First-principles data

compound, space group, measured, theory, shear modulus [GPa], Young's modulus [GPa], Poisson ratio, density [g/cm³], hydrostatic bulk modulus [GPa], universal anisotropy index
NbPt9In2, "P4/mmm, #123", -, r2SCAN, 81.3, 218, 0.34, 18, 231, 0.32
Y3Rh2AgIn3, "P-62m, #189", -, r2SCAN, 32.3, 86.9, 0.35, 7.85, 94.8, 1.0
penroseite (nickel diselenide), -, "density = 6.72 g/cm³ (pyrite, powder, 298 K, pycnometry)", r2SCAN, 55.1, 133, 0.21, 6.55, 76.7, 0.00
Mn2CoPd, "P4/mmm, #123", -, r2SCAN, 82.9, 211, 0.28, 8.54, 157, 0.53
Ti6Zn2CN, "Fm-3m, #225", -, r2SCAN, 111, 272, 0.23, 5.28, 167, 0.17
Hf3Pd12Al, "P4/mmm, #123", -, r2SCAN, 88.4, 230, 0.30, 12.3, 191, 0.34
CaGa2Cl8, "C2/m, #12", -, r²SCAN+rVV10, 3.6, 9.7, 0.35, 2.52, 9.3, 4.5
ZrSiO4, I41/amd, "shear modulus = 109.3 GPa (single crystal, 295 K, Voigt-Reuss-Hill average of measured adiabatic elastic constants), Young's modulus = 195 GPa (zircon, 298 K), Poisson's ratio = 0.25 (zircon, 298 K), density = 4.68 g/cm³ (zircon (high)), bulk modulus = 229.3 GPa (single crystal, 295 K, Voigt-Reuss-Hill average of measured adiabatic elastic constants)", r2SCAN, 106, 276, 0.30, 4.63, 223, 1.1
Fr2NaCoH6, "P-3m1, #164", -, r2SCAN, 8.1, 20.1, 0.25, 4.77, 13.2, 2.5
Zr2MnSi2, C2/m, -, r2SCAN, 94.5, 230, 0.22, 5.80, 134, 0.22
Zr3TiS8, R-3m, -, r²SCAN+rVV10, 19.5, 49.7, 0.28, 3.54, 28.0, 14
Cr2Ir3Zn, "P4/mmm, #123", -, r2SCAN, 119, 305, 0.28, 15.2, 233, 0.99